SmNaP₂S₆ (space group P2₁/c) | B3LYP | formation energy from the elements: -1.04 eV/atom
Hf₃Ge₂ (space group P4/mbm) | RPBE | formation energy from the elements: -0.65 eV/atom
pyrophanite (manganese titanate) (space group R-3) | optB88-vdW | formation energy from the elements: -2.68 eV/atom; vs lab value: formation enthalpy = -1358.5 kJ/mol (298 K)
CdIn2S4 (space group Fd-3m) | BEEF-vdW | formation energy from the elements: -0.62 eV/atom
Ba₃GeS₅ (space group Pnma) | vdW-DF-cx | formation energy from the elements: -1.73 eV/atom
rocksalt lanthanum antimonide | PBEsol | formation energy from the elements: -1.25 eV/atom; vs lab value: formation enthalpy = -70.8 kcal/mol (NaCl type)
VAg₂I₃O₁₁ (space group Pbca) | HSE06 | formation energy from the elements: -0.62 eV/atom
KFeO₂ (potassium ferrite) (space group Pbca) | revPBE | formation energy from the elements: -1.44 eV/atom; vs lab value: formation enthalpy = -691 kJ/mol (298 K, thermochemical tables)
rhombohedral CsGeBr3 (space group R3m) | LDA | formation energy from the elements: -1.13 eV/atom
orthoferrite YbFeO3 (space group Pnma) | PBEsol | formation energy from the elements: -2.25 eV/atom
Ta₂Sn₂O₇ (space group Fd-3m) | vdW-DF2 | formation energy from the elements: -2.56 eV/atom
Sn₂Ir (space group Fm-3m) | r2SCAN+rVV10, corrected for spin-orbit coupling | formation energy from the elements: -0.30 eV/atom
ScSI (space group Pmmn) | rVV10 (remark: it relaxed far from the starting structure) | formation energy from the elements: -1.68 eV/atom
LaV2Al20 (space group Fd-3m) | vdW-DF2 | formation energy from the elements: -0.22 eV/atom
Mg₂Si (magnesium silicide) (space group Fm-3m) | r2SCAN+D4 | formation energy from the elements: -0.22 eV/atom; vs lab value: formation enthalpy = -63.59 kJ/mol, or -0.2197 eV/atom (cubic)
Sn₂ZnSr₂OS₆ (space group P-42₁m) | r2SCAN+D3 | formation energy from the elements: -1.43 eV/atom
GaTi₂ (space group P6₃/mmc) | PBE+D3 | formation energy from the elements: -0.44 eV/atom; vs lab value: formation enthalpy = -117 kJ/mol (give or take 0.015, by high-temperature direct synthesis calorimetry)
Tl2SnS3 (space group C2/m) | r2SCAN+rVV10, corrected for spin-orbit coupling | formation energy from the elements: -0.45 eV/atom
magnetoplumbite-type barium hexaferrite | r2SCAN | formation energy from the elements: -1.80 eV/atom
L10 platinum manganese | r2SCAN | formation energy from the elements: -0.73 eV/atom
Mn₂BaSb₂ (space group I4/mmm) | PBE0 | formation energy from the elements: -0.81 eV/atom
BaCuTeF (space group P4/nmm) | HSEsol | formation energy from the elements: -2.15 eV/atom
Pd₃Gd (space group Pm-3m) | PBE0 | formation energy from the elements: -1.01 eV/atom; vs lab value: formation enthalpy = -319 kJ/mol (powder, direct synthesis calorimetry)
AlOCl (aluminum oxychloride) (space group Pmmn) | optB86b-vdW | formation energy from the elements: -2.57 eV/atom; vs lab value: formation enthalpy = -794.8 kJ/mol (powder, 298 K, solution calorimetry)